Calculated properties

- monoclinic Mg4ZrSnO8 in #10, +3% biaxial strain in the (001) plane: r²SCAN (remark: doubtful) harmonic mean of the directional hole effective masses 1.536 m₀
- hexagonal Al3Ge in #194, on the lattice of Ga3Ge: GGA-PBE calculated band gap E_g 0.0 eV
- rhombohedral ordered Mg0.5Zn0.5O in #166, -3% uniaxial strain along [0001], other dimensions held: AM05 calculated minimum direct energy gap 3.116 eV [lab value: Mg0.5Zn0.5O (alloy, P63mc): band gap 4.5 eV (film)]
- monoclinic ordered PtGe0.375Si0.625 in #6: PET-OMAD-S (machine-learned potential) (remark: without LO-TO splitting) highest optical phonon frequency at Γ 390 cm-1